{"formula": "tetragonal Ba₆Fe₈S₁₅", "sg": "I4/m, no. 87", "xc": "r2SCAN", "bandgap pressure coefficient αP [meV/GPa]": -2.8, "calculated hydrostatic deformation potential of the gap (dE_g/dlnV) [eV]": 0.13, "calculated logarithmic volume derivative of the minimum direct bandgap [eV]": 0.02, "d(log moment)/d(log volume)": 0.13, "K [GPa]": 46.1}
{"formula": "LaHgTc2O8", "sg": "P-3m1", "xc": "HSE06", "calculated Eg (one spin channel) [eV]": 2.36}
{"formula": "MnZn5", "sg": "Cm", "xc": "r2SCAN", "E_f [eV per atom]": -0.04}
{"formula": "hexagonal CrV₃S₈", "sg": "P-6m2, no. 187", "xc": "r2SCAN+rVV10", "B0 [GPa]": 49}
{"formula": "hexagonal YPtSn", "sg": "P-62m, no. 189", "xc": "r2SCAN", "average atomic basin volume of yttrium from Bader analysis [Å³]": 15.1, "average atomic basin volume of platinum from Bader analysis [Å³]": 27.3, "average atomic basin volume of tin from Bader analysis [Å³]": 22.6}
{"formula": "Y2IrPt3Ge4", "sg": "P-4m2", "xc": "r2SCAN", "B0 [GPa]": 156}
{"formula": "Zr2Pd3Zn2", "sg": "C2/m", "xc": "r2SCAN", "lightness in the CIE L*a*b* color space": 75, "a* coordinate in CIELAB color space": 2, "yellowness (b*)": 2, "C* (CIELAB color)": 3}
{"formula": "orthorhombic CaPd₂Bi", "sg": "Pmmn, no. 59", "xc": "r2SCAN", "width of the hyperbolic region [eV]": 0.00, "mean ε2 over 800–2500 nm (interband only, no Drude term)": 18}
{"formula": "Ti4MnSb2", "sg": "I4/mcm", "xc": "r2SCAN", "m(Ti) [μB]": 0.62, "m(Mn) [μB]": -2.36, "m(Sb) [μB]": -0.06}
{"formula": "monoclinic C₆H₈Be₂F₆N₄", "sg": "C2/c, no. 15", "xc": "r2SCAN+rVV10", "energy above the convex hull [meV per atom]": 178, "crystal binding energy relative to isolated atoms [eV per atom]": 4.84, "density ρ [g/cm³]": 1.96}
{"formula": "monoclinic Cs₅ClF₄", "sg": "C2/m, no. 12", "xc": "HSE06", "calculated band gap [eV]": 6.68}
{"formula": "rhombohedral NaPu₂Br₆", "sg": "R3, no. 146", "xc": "r2SCAN+rVV10", "dNN(Na–Br) [angstrom]": 2.91, "dNN(Pu–Br) [angstrom]": 2.92}
{"formula": "triclinic Cu₃OF₅", "sg": "P-1, no. 2", "xc": "r2SCAN", "mean atomic volume [Å3/atom]": 11.0}
{"formula": "trigonal Ti₁₀Si₇", "sg": "P-31m, no. 162", "xc": "r2SCAN", "N(EF) [per eV per atom]": 0.46}
{"formula": "Hf2TiNiRh2Al3", "sg": "Amm2", "xc": "r2SCAN", "D(EF) with spin-orbit interaction [per eV per atom]": 0.37, "cohesive energy including spin-orbit coupling [eV per atom]": 5.53}
{"formula": "hexagonal Ca₂YMg₆", "sg": "P6/mmm, no. 191", "xc": "r2SCAN", "volume-specific absorption cross-section σ_abs/V of a small sphere in H₂O (400–700 nm) [μm²/μm³]": 29, "volume-specific absorption cross-section σ_abs/V of a small sphere in H₂O (700–1350 nm) [μm²/μm³]": 5.0}
{"formula": "tetragonal CeRh₂B₂C", "sg": "I4/mmm, no. 139", "xc": "r2SCAN", "mean atomic volume [Å3/atom]": 12.5, "measured": "volume 12.52 Å³/atom (diffraction)"}
{"formula": "tetragonal YRu₄Si₂", "sg": "P4₂/mnm, no. 136", "xc": "r2SCAN", "Y 4d partial density of states at the Fermi level per eV per Y atom": 0.35, "Ru 4d partial density of states at the Fermi level per eV per Ru atom": 1.09, "Si 3p partial density of states at the Fermi level per eV per Si atom": 0.13}
{"formula": "monoclinic CsLiPuS₃", "sg": "P2₁/m, no. 11", "xc": "r2SCAN+rVV10", "S 3p-band center vs. VBM (occupied states) [eV]": -1.80}
{"formula": "tetragonal CaY₃Ag₄", "sg": "P4/mmm, no. 123", "xc": "r2SCAN", "unscreened Drude plasma frequency ħω_p [eV]": 4.90, "lowest-energy plasmon [eV]": 11.24, "−ε1/ε2 at 633 nm": 0.69, "opaque-surface solar absorptance α_sol [%]": 36, "light transmittance τv of a 10 nm layer [%]": 53, "width of the hyperbolic region [eV]": 0.00}
{"formula": "tetragonal ScCu₂Zn₂", "sg": "I4/mmm, no. 139", "xc": "r2SCAN", "E_f [eV per atom]": -0.19}
{"formula": "orthorhombic ScCuAu₂", "sg": "Pmmn, no. 59", "xc": "r2SCAN", "mean Bader charge on scandium atoms [e]": 1.69, "mean Bader charge on copper atoms [e]": 0.03, "mean Bader charge on gold atoms [e]": -0.86}
{"formula": "CrTiSbO6", "sg": "P42nm", "xc": "r2SCAN+SOC", "Cr orbital moment for magnetization along the c axis [μB]": -0.026, "chromium orbital moment m_orb for S ∥ a [μB]": -0.027}
{"formula": "monoclinic YPt₈P₂", "sg": "C2/m, no. 12", "xc": "r2SCAN", "n(Y 4d) per atom summed over filled states": 1.9, "EF-referenced center of mass of the occupied Y 4d partial DOS [eV]": -3.48, "n(Pt 5d) per atom summed over filled states": 8.9, "EF-referenced center of mass of the occupied Pt 5d partial DOS [eV]": -3.64, "n(P 3p) per atom summed over filled states": 3.4, "EF-referenced center of mass of the occupied P 3p partial DOS [eV]": -6.33}
{"formula": "orthorhombic RaLaCuS₃", "sg": "Cmcm, no. 63", "xc": "r2SCAN+rVV10", "S 3p-band center vs. VBM (occupied states) [eV]": -2.38}
{"formula": "monoclinic Y₃Cu₂Ag₄", "sg": "C2/m, no. 12", "xc": "r2SCAN", "volume-specific absorption cross-section σ_abs/V of a small sphere in H₂O (400–700 nm) [μm²/μm³]": 32, "volume-specific absorption cross-section σ_abs/V of a small sphere in H₂O (700–1350 nm) [μm²/μm³]": 3.7}
{"formula": "tetragonal Ba₂AgTeO₆", "sg": "I4/m, no. 87", "xc": "r2SCAN", "max. atomic-sphere spin moment ms [μB]": 0.41}
{"formula": "monoclinic Ti₄C₂ON", "sg": "P2/m, no. 10", "xc": "r2SCAN", "N(EF) [per eV per atom]": 0.36}
{"formula": "monoclinic CsCl₄", "sg": "P2₁/c, no. 14", "xc": "r2SCAN+rVV10", "stiffness matrix element C46 [GPa]": -2.6}
{"formula": "tetragonal Pt₅GeSb", "sg": "P4/mmm, no. 123", "xc": "r2SCAN", "B0 [GPa]": 197}
{"formula": "tetragonal La₂Pd₃Ga₄Al", "sg": "P-4m2, no. 115", "xc": "r2SCAN", "La-site Vzz [×10²¹ V/m²]": 6.54, "quadrupole asymmetry parameter for lanthanum": 0.21, "La quadrupolar coupling constant CQ (absolute value) [MHz]": 32.6, "frequency of the uppermost La NQR line [MHz]": 6.95, "Al-site Vzz [×10²¹ V/m²]": -1.53, "quadrupole asymmetry parameter for aluminum": 0.00}
{"formula": "hexagonal CaPt₂Al₃", "sg": "P6/mmm, no. 191", "xc": "r2SCAN", "Ca 3d partial density of states at the Fermi level per eV per Ca atom": 0.42, "Pt 5d partial density of states at the Fermi level per eV per Pt atom": 0.20, "Al 3p partial density of states at the Fermi level per eV per Al atom": 0.37}